Relaxed structures from a DFT study of Sr on Cd's site in CdSe (P63mc)

They can include metastable forms and reference structures, such as a clean host or a free molecule. Learned potentials proposed many of the starting structures, and made any amorphous part.

A periodic cell (Cd23Se24Sr), relaxed in r2SCAN+rVV10:
48
Lattice="8.6326 0 -7.0431 -4.3163 7.476 -7.0431 4.3163 7.476 7.0431" pbc="T T T"
Cd 4.325 4.99 -10.552
Cd 2.143 8.716 -10.502
Cd 6.495 8.703 -10.512
Se 4.335 4.979 -7.911
Se 2.191 8.702 -7.878
Se 6.483 8.756 -7.883
Cd 2.172 6.215 -7.043
Cd 6.441 6.288 -7.002
Cd 0.063 9.959 -7
Cd 4.323 9.97 -7.041
Cd 6.432 13.641 -7.004
Se 4.354 2.503 -4.435
Se -2.179 6.242 -4.431
Se 2.191 6.247 -4.407
Se 6.482 6.23 -4.368
Se 0.002 9.962 -4.366
Se 4.321 9.969 -4.398
Se 8.611 9.984 -4.405
Se 6.477 13.71 -4.37
Se 8.638 2.492 -4.205
Cd 0.005 5.047 -3.585
Cd 4.321 4.976 -3.516
Cd 8.646 5.011 -3.467
Cd 2.173 8.733 -3.513
Cd 6.467 8.728 -3.517
Cd 4.321 12.451 -3.521
Se 2.397 1.114 -0.971
Se -0.008 5.262 -0.975
Se 10.531 8.562 -0.984
Se 4.298 4.957 -0.878
Se 6.4 8.697 -0.873
Se 2.178 8.783 -0.869
Se 4.361 12.421 -0.875
Se -0.013 12.474 -0.873
Se 8.588 4.968 -0.84
Sr -0.023 2.487 -0.085
Cd 6.437 6.216 0.006
Cd 2.192 6.296 -0.026
Cd 0.008 9.985 0.003
Cd 8.541 9.956 -0.025
Cd 2.195 13.64 -0.025
Cd 4.316 9.976 0.072
Se 2.16 6.204 2.609
Se 6.471 6.199 2.64
Se 4.325 9.972 2.723
Cd 4.308 4.985 3.531
Cd 2.119 8.694 3.456
Cd 6.539 8.7 3.46

A periodic cell (Cd23Se24Sr, charge +2), relaxed in r2SCAN+rVV10:
48
Lattice="8.6326 0 -7.0431 -4.3163 7.476 -7.0431 4.3163 7.476 7.0431" pbc="T T T"
Cd 2.108 8.62 -10.654
Cd 6.256 8.605 -10.4
Se 2.425 8.669 -8.008
Se 4.284 4.977 -7.921
Se 6.537 8.61 -7.82
Cd 4.52 10.085 -7.077
Cd 2.134 6.251 -6.995
Cd 6.457 6.114 -6.94
Cd 8.642 9.845 -6.867
Cd 0.86 10.282 -6.898
Cd 3.827 2.744 -6.74
Se -2.231 6.226 -4.452
Se -0.137 9.843 -4.509
Se 6.491 13.639 -4.458
Se 2.123 6.185 -4.378
Se 4.285 9.996 -4.44
Se 8.538 2.489 -4.304
Se 6.422 6.185 -4.316
Se 4.173 2.398 -4.198
Se 8.715 9.842 -4.247
Cd 2.143 8.694 -3.646
Cd 6.431 8.717 -3.594
Cd -0.056 12.359 -3.559
Cd 4.31 12.484 -3.563
Cd -0.086 5.014 -3.52
Cd 4.274 4.955 -3.479
Cd 8.63 12.382 -3.54
Cd 8.563 4.959 -3.389
Se 1.119 0.98 -1.037
Se 2.17 8.947 -1.03
Se -0.042 4.99 -0.908
Se 6.438 8.72 -0.93
Se 11.684 8.72 -0.912
Se -0.147 12.203 -0.942
Se 4.245 12.659 -0.927
Se 4.148 5.001 -0.813
Se 8.625 5.135 -0.783
Cd 1.908 6.581 -0.152
Cd 4.337 10.135 -0.157
Cd 10.9 6.297 -0.06
Cd 6.375 6.274 0.018
Cd 1.917 13.515 -0.036
Sr 1.795 3.366 0.741
Se 2.086 6.123 2.526
Se 4.22 10.062 2.465
Se 6.395 6.155 2.636
Cd 6.193 8.657 3.407
Cd 2.306 8.598 3.539

A periodic cell (Cd23Se24Sr, charge +1, atomic moments summing to 0.6 μB), relaxed in r2SCAN+rVV10:
48
Lattice="8.6326 0 -7.0431 -4.3163 7.476 -7.0431 4.3163 7.476 7.0431" pbc="T T T"
Cd 6.258 8.581 -10.437
Se 2.379 8.575 -7.957
Se 4.311 4.892 -7.904
Se 6.559 8.647 -7.852
Cd 4.474 10.001 -7.072
Cd 4.528 2.399 -7.028
Cd 2.15 6.1 -6.99
Cd 6.435 6.147 -6.989
Cd 8.669 9.957 -6.979
Cd 0.756 10.2 -6.931
Se -2.209 6.198 -4.457
Se -0.14 9.895 -4.47
Se 4.194 2.39 -4.364
Se 2.124 6.178 -4.366
Se 8.623 9.894 -4.357
Se 4.281 9.974 -4.432
Se 6.471 13.638 -4.421
Se 8.506 2.462 -4.284
Se 6.409 6.187 -4.346
Cd 6.357 1.155 -3.555
Cd 2.132 8.69 -3.631
Cd 4.287 12.466 -3.551
Cd 4.279 4.886 -3.532
Cd -0.072 4.957 -3.53
Cd 6.418 8.696 -3.531
Cd 10.786 8.67 -3.467
Cd 8.63 12.404 -3.511
Cd 8.541 4.951 -3.398
Se 1.344 1.144 -0.967
Se 2.248 8.991 -1.013
Se -0.033 5.035 -0.909
Se 6.571 8.758 -0.888
Se 11.135 8.756 -0.86
Se -0.146 12.362 -0.921
Se 4.223 12.605 -0.911
Se 4.137 4.975 -0.841
Se 8.542 5.041 -0.785
Cd 1.918 6.624 -0.156
Cd 4.462 10.118 -0.065
Cd 1.966 13.712 -0.065
Cd 6.337 6.3 -0.005
Cd 10.755 6.293 -0.03
Sr 1.768 3.457 0.818
Se 2.062 6.167 2.536
Se 4.21 9.979 2.535
Se 6.402 6.186 2.624
Cd 4.26 4.96 3.506
Cd 6.28 8.68 3.518

A periodic cell (Cd23Se24Sr), relaxed in r2SCAN+rVV10:
48
Lattice="8.6326 0 -7.0431 -4.3163 7.476 -7.0431 4.3163 7.476 7.0431" pbc="T T T"
Cd 4.316 4.99 -10.564
Cd 6.459 8.731 -10.566
Cd 2.168 8.736 -10.542
Se 4.33 4.987 -7.923
Se 2.179 8.7 -7.915
Se 6.453 8.758 -7.932
Cd 2.162 6.222 -7.06
Cd 8.604 9.984 -7.075
Cd 6.443 6.301 -7.018
Cd 4.299 9.943 -7.022
Cd 0.063 9.968 -7.012
Cd 6.406 13.592 -7.011
Se 4.349 2.514 -4.437
Se 6.484 6.247 -4.383
Se -2.193 6.252 -4.443
Se 2.187 6.258 -4.422
Se 0.002 9.963 -4.379
Se 4.317 9.973 -4.39
Se 8.588 9.993 -4.436
Se 6.468 13.714 -4.382
Se 8.628 2.502 -4.35
Cd -0.006 5.085 -3.583
Cd 10.72 8.687 -3.631
Cd 4.323 4.99 -3.532
Cd 8.642 4.992 -3.506
Cd 2.17 8.737 -3.505
Cd 6.466 8.734 -3.496
Cd 4.316 12.459 -3.513
Se 2.398 1.113 -0.976
Se -0.022 5.228 -0.968
Se 10.405 8.488 -1.041
Se 8.572 4.923 -0.877
Se 4.3 4.963 -0.894
Se 6.37 8.704 -0.859
Se 2.154 8.771 -0.863
Se 4.353 12.404 -0.87
Se -0.017 12.48 -0.89
Sr -0.113 2.41 -0.244
Cd 6.453 6.212 -0.019
Cd 2.179 6.273 -0.043
Cd 8.512 9.977 -0.02
Cd 2.194 13.641 -0.034
Cd 4.282 9.964 0.103
Se 2.16 6.195 2.59
Se 6.475 6.205 2.621
Se 4.312 9.983 2.756
Cd 4.313 4.989 3.512
Cd 6.543 8.699 3.455

A periodic cell (Cd47Se48Sr), relaxed in r2SCAN+rVV10:
96
Lattice="0 0 14.0861 12.9489 7.476 0 0 14.9521 0" pbc="T T T"
Cd 6.455 6.219 0.005
Cd 4.307 9.969 0.022
Cd 6.485 13.698 0.005
Cd 10.751 13.79 0.024
Cd 4.398 17.431 0.026
Cd 8.625 17.441 0.03
Cd 12.941 17.461 0.005
Cd 10.728 21.108 0.024
Se 2.15 6.232 2.642
Se 6.474 6.231 2.645
Se 8.636 9.962 2.643
Se 2.159 13.714 2.643
Se 6.473 13.707 2.646
Se 12.946 17.445 2.645
Se 10.786 6.237 2.665
Se 4.315 9.969 2.659
Se 10.795 13.708 2.665
Se 4.314 17.44 2.667
Se 8.631 17.445 2.666
Se 0 2.495 2.826
Cd 4.311 4.991 3.511
Cd 8.627 4.986 3.528
Cd 2.155 8.721 3.515
Cd 6.477 8.723 3.515
Cd 0.004 12.461 3.512
Cd 4.313 12.465 3.516
Cd 8.628 12.454 3.512
Cd 6.476 16.194 3.529
Cd 10.792 16.203 3.529
Cd 0.004 5.007 3.586
Cd 10.772 8.718 3.589
Cd 2.172 16.185 3.585
Se 0.001 4.993 6.227
Se 4.317 4.989 6.152
Se 8.621 4.981 6.167
Se 2.153 8.733 6.157
Se 6.468 8.716 6.157
Se 10.784 8.722 6.229
Se 0.002 12.458 6.152
Se 4.325 12.462 6.157
Se 8.628 12.461 6.152
Se 2.163 16.196 6.226
Se 6.484 16.192 6.168
Se 10.791 16.211 6.167
Cd 2.176 6.248 7.036
Cd 6.469 6.23 7.043
Cd 0 9.974 7.044
Cd 4.315 9.97 7.022
Cd 8.609 9.977 7.036
Cd 2.163 13.685 7.038
Cd 6.477 13.703 7.045
Cd 10.771 13.722 7.03
Cd 8.632 17.446 7.047
Cd 4.338 17.454 7.029
Cd 10.787 21.16 7.03
Cd 0.001 2.495 7.095
Se 4.351 2.518 9.668
Se 2.195 6.249 9.673
Se 6.479 6.232 9.686
Se 4.316 9.971 9.661
Se 8.6 9.994 9.673
Se 2.153 13.671 9.675
Se 6.471 13.712 9.688
Se 10.753 13.726 9.669
Se 8.632 17.447 9.684
Se 12.945 17.442 9.687
Se 10.793 21.144 9.668
Se 0.001 2.496 9.767
Cd 6.463 8.723 10.55
Cd 10.735 8.689 10.49
Cd 12.946 12.532 10.494
Cd 2.22 16.172 10.496
Cd 4.328 4.991 10.584
Cd 8.629 4.982 10.565
Cd 2.162 8.736 10.55
Cd 4.321 12.454 10.552
Cd 8.622 12.469 10.584
Cd 6.481 16.2 10.566
Cd 10.787 16.206 10.566
Cd 12.946 19.926 10.583
Se 10.519 8.566 13.107
Se 12.941 12.756 13.113
Se 2.405 16.057 13.116
Se 4.295 4.969 13.226
Se 6.404 8.691 13.19
Se 2.155 8.788 13.191
Se 4.365 12.425 13.192
Se 8.648 12.451 13.227
Se 6.519 16.173 13.204
Se 10.778 16.256 13.204
Se 8.578 19.899 13.204
Se 12.939 19.957 13.226
Sr 12.93 9.968 13.974
Cd 2.192 6.318 14.081
Cd 8.525 9.954 14.082
Cd 2.209 13.631 14.082

A periodic cell (Cd47Se48Sr), relaxed in r2SCAN+rVV10:
96
Lattice="0 0 14.0861 12.9489 7.476 0 0 14.9521 0" pbc="T T T"
Cd 4.291 9.96 0.015
Cd 8.505 9.965 0.001
Cd 6.484 13.691 0.001
Cd 10.756 13.787 0.026
Cd 4.399 17.436 0.028
Cd 8.621 17.417 0.024
Cd 12.946 17.454 0.001
Cd 10.719 21.062 0.028
Se 2.152 6.227 2.636
Se 6.474 6.23 2.637
Se 0.001 9.969 2.64
Se 4.317 9.97 2.649
Se 8.643 9.961 2.641
Se 2.159 13.713 2.636
Se 6.476 13.701 2.64
Se 10.79 6.236 2.659
Se 12.947 9.972 2.715
Se 10.798 13.704 2.662
Se 4.315 17.438 2.663
Se 8.634 17.441 2.659
Cd 4.311 4.991 3.509
Cd 8.625 4.982 3.52
Cd 2.158 8.718 3.505
Cd 6.477 8.723 3.506
Cd 0.009 12.46 3.509
Cd 4.313 12.463 3.508
Cd 8.632 12.452 3.51
Cd 6.479 16.188 3.523
Cd 10.795 16.202 3.523
Cd 2.149 1.244 3.554
Cd 0.01 4.984 3.563
Cd 10.798 8.729 3.57
Se 4.314 4.989 6.149
Se 2.154 8.728 6.146
Se 6.467 8.716 6.146
Se 0.007 12.456 6.147
Se 4.321 12.461 6.148
Se 8.629 12.464 6.149
Se 2.148 1.25 6.206
Se 0.002 4.976 6.211
Se 8.62 4.978 6.159
Se 10.797 8.727 6.217
Se 6.481 16.189 6.161
Se 10.794 16.208 6.162
Cd 2.166 6.242 7.021
Cd 6.468 6.231 7.03
Cd 0.004 9.972 7.034
Cd 4.314 9.97 7.016
Cd 8.615 9.974 7.012
Cd 2.163 13.697 7.021
Cd 6.475 13.701 7.035
Cd 10.782 13.714 7.018
Cd 4.325 17.447 7.011
Cd 8.632 17.442 7.036
Cd 10.79 21.163 7.007
Cd 0.003 2.493 7.132
Se 4.348 2.511 9.647
Se 8.595 9.997 9.648
Se 10.794 21.133 9.641
Se 2.188 6.245 9.661
Se 6.477 6.231 9.675
Se 4.315 9.97 9.658
Se 2.152 13.676 9.659
Se 6.473 13.708 9.679
Se 10.755 13.725 9.655
Se 8.63 17.443 9.678
Se 12.946 17.444 9.678
Se 12.947 9.971 9.8
Cd 2.16 8.736 10.549
Cd 6.463 8.72 10.548
Cd 10.717 8.677 10.466
Cd 4.32 12.454 10.546
Cd 12.943 12.55 10.509
Cd 2.231 16.165 10.506
Cd 4.324 4.984 10.564
Cd -0.001 12.453 10.57
Cd 8.625 12.466 10.574
Cd 6.48 16.194 10.562
Cd 10.788 16.209 10.561
Cd 8.626 19.931 10.558
Se 10.434 8.506 13.078
Se 12.937 12.715 13.133
Se 2.402 16.056 13.128
Se 4.301 4.965 13.211
Se 6.383 8.695 13.19
Se 2.15 8.766 13.188
Se 4.366 12.409 13.188
Se 8.651 12.45 13.221
Se 6.515 16.165 13.201
Se 10.778 16.251 13.202
Se 8.564 19.863 13.199
Se 12.942 19.951 13.218
Sr 12.862 9.892 13.845
Cd 6.457 6.22 14.084
Cd 2.192 6.29 14.073
Cd 2.212 13.623 14.076

A periodic cell (Cd23Se24Sr), relaxed in HSE06:
48
Lattice="8.6326 0 -7.0431 -4.3163 7.476 -7.0431 4.3163 7.476 7.0431" pbc="T T T"
Cd 4.325 4.99 -10.552
Cd 2.143 8.716 -10.502
Cd 6.495 8.703 -10.512
Se 4.335 4.979 -7.911
Se 2.191 8.702 -7.878
Se 6.483 8.756 -7.883
Cd 2.172 6.215 -7.043
Cd 6.441 6.288 -7.002
Cd 0.063 9.959 -7
Cd 4.323 9.97 -7.041
Cd 6.432 13.641 -7.004
Se 4.354 2.503 -4.435
Se -2.179 6.242 -4.431
Se 2.191 6.247 -4.407
Se 6.482 6.23 -4.368
Se 0.002 9.962 -4.366
Se 4.321 9.969 -4.398
Se 8.611 9.984 -4.405
Se 6.477 13.71 -4.37
Se 8.638 2.492 -4.205
Cd 0.005 5.047 -3.585
Cd 4.321 4.976 -3.516
Cd 8.646 5.011 -3.467
Cd 2.173 8.733 -3.513
Cd 6.467 8.728 -3.517
Cd 4.321 12.451 -3.521
Se 2.397 1.114 -0.971
Se -0.008 5.262 -0.975
Se 10.531 8.562 -0.984
Se 4.298 4.957 -0.878
Se 6.4 8.697 -0.873
Se 2.178 8.783 -0.869
Se 4.361 12.421 -0.875
Se -0.013 12.474 -0.873
Se 8.588 4.968 -0.84
Sr -0.023 2.487 -0.085
Cd 6.437 6.216 0.006
Cd 2.192 6.296 -0.026
Cd 0.008 9.985 0.003
Cd 8.541 9.956 -0.025
Cd 2.195 13.64 -0.025
Cd 4.316 9.976 0.072
Se 2.16 6.204 2.609
Se 6.471 6.199 2.64
Se 4.325 9.972 2.723
Cd 4.308 4.985 3.531
Cd 2.119 8.694 3.456
Cd 6.539 8.7 3.46

A periodic cell (Cd23Se24Sr, charge +1, net moment 1 μB), relaxed in HSE06 with forces of up to 0.10 eV/Å left:
48
Lattice="8.6326 0 -7.0431 -4.3163 7.476 -7.0431 4.3163 7.476 7.0431" pbc="T T T"
Cd 2.049 8.626 -10.59
Cd 6.27 8.58 -10.434
Se 2.374 8.596 -7.951
Se 4.308 4.897 -7.902
Se 6.553 8.65 -7.855
Cd 4.477 10.005 -7.07
Cd 4.53 2.401 -7.032
Cd 2.149 6.115 -6.994
Cd 6.431 6.151 -6.985
Cd 8.66 9.964 -6.983
Cd 0.74 10.195 -6.934
Se -0.135 9.907 -4.477
Se 4.209 2.391 -4.364
Se -2.218 6.196 -4.448
Se 2.12 6.183 -4.371
Se 8.627 9.893 -4.363
Se 4.285 9.973 -4.431
Se 6.466 13.639 -4.42
Se 6.402 6.189 -4.342
Se 8.519 2.468 -4.243
Cd 2.133 8.692 -3.63
Cd 4.284 12.466 -3.555
Cd 4.274 4.89 -3.531
Cd -0.072 4.96 -3.531
Cd 6.422 8.699 -3.531
Cd 10.789 8.669 -3.466
Cd 8.622 12.398 -3.512
Cd 8.535 4.961 -3.393
Se 1.34 1.113 -0.993
Se 2.231 8.977 -1.01
Se -0.027 5.068 -0.913
Se 11.142 8.739 -0.866
Se 6.566 8.759 -0.886
Se -0.144 12.371 -0.926
Se 4.231 12.594 -0.914
Se 4.155 4.971 -0.84
Se 8.549 5.037 -0.789
Cd 1.93 6.618 -0.15
Cd 4.449 10.107 -0.067
Cd 1.968 13.688 -0.056
Cd 6.349 6.302 -0.004
Cd 10.757 6.291 -0.029
Sr 1.751 3.456 0.813
Se 2.059 6.163 2.541
Se 4.214 9.981 2.539
Se 6.396 6.183 2.625
Cd 4.256 4.962 3.507
Cd 6.284 8.68 3.49

A periodic cell (Cd23Se24Sr, charge +1, net moment 1 μB), relaxed in DD-RSH-CAM:
48
Lattice="8.6326 0 -7.0431 -4.3163 7.476 -7.0431 4.3163 7.476 7.0431" pbc="T T T"
Cd 2.055 8.629 -10.595
Cd 6.269 8.578 -10.433
Se 2.379 8.593 -7.955
Se 4.308 4.895 -7.902
Se 6.559 8.645 -7.852
Cd 4.482 10.003 -7.072
Cd 4.538 2.401 -7.031
Cd 2.15 6.115 -6.993
Cd 6.435 6.145 -6.985
Cd 8.663 9.965 -6.981
Cd 0.74 10.192 -6.937
Se -0.149 9.907 -4.485
Se 4.209 2.39 -4.363
Se -2.215 6.194 -4.447
Se 2.119 6.183 -4.368
Se 8.63 9.89 -4.36
Se 4.279 9.971 -4.433
Se 6.467 13.639 -4.42
Se 8.525 2.472 -4.255
Se 6.4 6.188 -4.341
Cd 2.122 8.696 -3.634
Cd 4.283 12.465 -3.556
Cd 4.271 4.889 -3.527
Cd -0.072 4.956 -3.526
Cd 6.421 8.7 -3.531
Cd 10.792 8.661 -3.465
Cd 8.623 12.397 -3.512
Cd 8.533 4.962 -3.39
Se 1.34 1.126 -0.985
Se 2.233 8.984 -1.015
Se -0.021 5.055 -0.906
Se 11.159 8.747 -0.862
Se 6.571 8.762 -0.885
Se -0.147 12.371 -0.925
Se 4.23 12.6 -0.914
Se 4.143 4.967 -0.834
Se 8.545 5.039 -0.784
Cd 1.93 6.622 -0.154
Cd 4.451 10.109 -0.069
Cd 1.965 13.69 -0.054
Cd 6.341 6.304 -0.007
Cd 10.758 6.295 -0.028
Sr 1.746 3.457 0.809
Se 2.058 6.154 2.534
Se 4.211 9.98 2.538
Se 6.395 6.184 2.624
Cd 4.256 4.961 3.507
Cd 6.281 8.682 3.49

A periodic cell (Cd23Se24Sr), relaxed in DD-RSH-CAM with forces of up to 0.11 eV/Å left:
48
Lattice="8.6326 0 -7.0431 -4.3163 7.476 -7.0431 4.3163 7.476 7.0431" pbc="T T T"
Cd 4.327 4.993 -10.553
Cd 2.148 8.722 -10.51
Cd 6.492 8.706 -10.517
Se 4.337 4.974 -7.912
Se 2.187 8.697 -7.881
Se 6.478 8.755 -7.885
Cd 2.174 6.212 -7.043
Cd 6.442 6.285 -7.004
Cd 0.06 9.955 -7.001
Cd 4.318 9.966 -7.04
Cd 6.429 13.642 -7.003
Se 4.355 2.508 -4.436
Se -2.18 6.248 -4.434
Se 2.194 6.248 -4.405
Se 6.488 6.231 -4.37
Se 0.002 9.966 -4.367
Se 4.324 9.973 -4.395
Se 8.613 9.989 -4.405
Se 6.48 13.716 -4.369
Se 8.64 2.494 -4.241
Cd 0.002 5.052 -3.582
Cd 4.327 4.977 -3.515
Cd 8.649 5.006 -3.472
Cd 2.176 8.734 -3.511
Cd 6.471 8.728 -3.513
Cd -0.005 12.462 -3.51
Cd 4.324 12.454 -3.516
Se 2.373 1.127 -0.962
Se -0.013 5.234 -0.965
Se 10.552 8.572 -0.975
Se 4.292 4.954 -0.874
Se 6.397 8.697 -0.868
Se 2.175 8.784 -0.865
Se 4.358 12.415 -0.869
Se -0.016 12.478 -0.869
Se 8.587 4.965 -0.841
Sr -0.022 2.483 -0.105
Cd 6.437 6.212 0.002
Cd 2.186 6.293 -0.029
Cd 0.002 9.987 0.001
Cd 8.545 9.952 -0.029
Cd 2.194 13.643 -0.028
Cd 4.313 9.972 0.083
Se 2.164 6.201 2.607
Se 6.474 6.202 2.64
Se 4.326 9.973 2.739
Cd 2.117 8.689 3.455
Cd 6.543 8.701 3.463
